{"formula": "Li5AuCl6", "sg": "C2/m, No. 12", "xc": "revPBE+D3", "calculated band gap [eV]": 3.2}
{"formula": "Li3AgO3", "sg": "P42/mnm", "xc": "LDA+U", "remark": "without LO-TO splitting", "highest zone-center phonon [cm⁻¹]": 658}
{"formula": "Hg2Zn2S3Se", "sg": "P3m1, No. 156", "xc": "SevenNet-l3i5 (machine-learned potential)", "volume [Å³ per atom]": 24}
{"formula": "GaAlAsSb", "sg": "Pmm2", "xc": "SevenNet-0+D3(BJ) (machine-learned potential)", "lowest optical phonon at the zone centre (negative if imaginary) [cm⁻¹]": 73.19}
{"formula": "Sn4S5Se3", "sg": "Cm, No. 8", "case": "Cm order with 54% unlike pairs", "xc": "MACE-MPA-0 (machine-learned potential)", "remark": "doubtful: it includes the strain energy of another functional's geometry", "formation energy [eV per atom]": -0.4}
{"formula": "Ba2ZrOsO6", "sg": "Fm-3m", "case": "at 1.5 GPa", "xc": "PBEsol", "lattice constant a [Å]": 8.147, "density [g/cm³]": 8.009, "mean distance to the nearest neighbour [Å]": 2.182, "mean distance from the Os site to its 6 nearest neighbours [Å]": 1.997}
{"formula": "HfV5CN5", "sg": "P3m1, No. 156", "case": "-3.6% biaxial strain in the (0001) plane", "xc": "GFN1-xTB (tight binding)", "remark": "doubtful: it relaxed to a cell whose proportions differ from the given one's by over 8%", "volume [Å³ per atom]": 8}
{"formula": "CdZnW2O8", "sg": "P2", "case": "+3% shear strain between [001] and [010]", "xc": "PBEsol", "mean distance to the nearest neighbour [Å]": 1.893, "shortest distance from O to its first shell of neighbours [Å]": 1.798, "longest distance from O to its first shell of neighbours [Å]": 2.425}
{"formula": "LuAuGe", "sg": "P63mc", "lab value": "volume = 19.68 Å³/atom (diffraction)", "xc": "MACE-MPA-0 (machine-learned potential)", "volume [Å³ per atom]": 20}
{"formula": "TiSnAs2S2", "sg": "Imm2", "xc": "PBE", "density of states within about 0.2 eV of the Fermi level [states/eV per atom]": 0.544}
{"formula": "Zn2PBr", "sg": "P3m1, No. 156", "xc": "r2SCAN+D3(BJ)", "density [g/cm³]": 4.300, "mean distance to the nearest neighbour [Å]": 2.351, "lattice constant a [Å]": 3.965, "lattice constant c [Å]": 6.855, "mean distance from the Br site to its 3 nearest neighbours [Å]": 2.634}
{"formula": "MgZn2S3", "sg": "P3m1, No. 156", "xc": "PBEsol+D3(BJ)", "electron effective mass [electron masses]": 0.18}
{"formula": "SnSiO4", "sg": "P2", "xc": "HSE06", "calculated smallest direct gap [eV]": 3.998}
{"formula": "GeSn2N4", "sg": "I-42d, No. 122", "case": "at 16 GPa", "xc": "PBE", "remark": "without LO-TO splitting", "highest zone-center phonon [cm⁻¹]": 772}
{"formula": "simple cubic antimony", "xc": "RPBE", "mean Fermi velocity [10⁵ m/s]": 15.35}
{"formula": "ThPd2Si2", "sg": "I4/mmm", "xc": "r2SCAN", "remark": "without LO-TO splitting", "highest zone-center phonon [cm⁻¹]": 411}
{"formula": "Ti2VC3", "sg": "I4/mmm, No. 139", "xc": "SCAN", "remark": "doubtful: it includes the strain energy of another functional's geometry", "formation energy [eV per atom]": -0.9}
{"formula": "Sn2Ge3SiN8", "sg": "Pm, No. 6", "case": "+2% biaxial strain in the (001) plane", "xc": "PBE", "lattice constant a [Å]": 8.378, "lattice constant b [Å]": 3.253, "lattice constant c [Å]": 8.242, "density [g/cm³]": 5.056, "mean distance to the nearest neighbour [Å]": 1.859, "shortest distance from Sn to its first shell of neighbours [Å]": 1.999}
{"formula": "potassium thioantimonate", "sg": "Cmc2_1, No. 36", "case": "+2% biaxial strain in the (001) plane", "xc": "PBE", "electron effective mass [electron masses]": 0.57}
{"formula": "ZrNb3", "sg": "P2/m, No. 10", "xc": "PBE", "density of states within about 0.2 eV of the Fermi level [states/eV per atom]": 1.518, "mean Fermi velocity [10⁵ m/s]": 3.520}
{"formula": "Ga2Al2SnO8", "sg": "C2/m, No. 12", "xc": "PBEsol", "elastic Debye temperature [K]": 573.2}
{"formula": "Cd6S3Se2Te", "sg": "P4/mmm", "case": "at 8 GPa", "xc": "r2SCAN", "calculated band gap [eV]": 0.0}
{"formula": "Sn2HgSeTe2", "sg": "P-3m1, No. 164", "case": "-1% biaxial strain in the (0001) plane", "xc": "PBE", "remark": "doubtful", "energy relative to the unstrained cell [meV/atom]": 1.319}
{"formula": "Mn6AgZnN2", "sg": "P4/mmm, No. 123", "case": "+1% uniaxial strain along [110]", "xc": "LDA", "mean transverse strain [%]": -0.305}
{"formula": "Ti2CoCu", "sg": "P4/mmm, No. 123", "case": "+2% biaxial strain in the (100) plane, other dimensions held", "xc": "SevenNet-0 (machine-learned potential)", "energy relative to the unstrained cell [meV/atom]": 7.896, "mean in-plane stress, positive in tension [GPa]": 4.407}
{"formula": "W2GeSi3", "sg": "I41md", "case": "+2% uniaxial strain along [001], other dimensions held", "xc": "MACE-MPA-0 (machine-learned potential)", "energy relative to the unstrained cell [meV/atom]": 9.037, "uniaxial stress, positive in tension [GPa]": 9.998}
{"formula": "tantalum digermanide", "sg": "I4/mmm, No. 139", "case": "+2% uniaxial strain along [100]", "xc": "PET-OMat-S (machine-learned potential)", "energy relative to the unstrained cell [meV/atom]": 2.331, "uniaxial stress, positive in tension [GPa]": 2.254}
{"formula": "GaB5N6", "sg": "P-62m, No. 189", "xc": "GFN1-xTB (tight binding)", "remark": "doubtful: it relaxed to a cell whose proportions differ from the given one's by over 8%", "lowest optical phonon at the zone centre (negative if imaginary) [cm⁻¹]": -131.3}
{"formula": "YGaO3", "sg": "R-3c, No. 167", "case": "on the lattice of YAlO3", "xc": "PBE", "remark": "doubtful", "hole mass (harmonic mean over directions) [m_e]": 1.566}
{"formula": "MgCd2Zn3Se6", "sg": "P31m", "case": "-1.2% uniaxial strain along [1-100]", "xc": "HSE06@PBE", "calculated band gap [eV]": 2.1}
{"formula": "Hf4Fe5Ni3", "sg": "P6_3/mmc, No. 194", "xc": "PBE", "lattice constant a [Å]": 4.919, "lattice constant c [Å]": 15.96}
{"formula": "spinel manganese ferrite", "lab value": "saturation moment per atom = 0.714 μB (spinel)", "xc": "r2SCAN", "magnetic moment [μB per atom]": 0.7}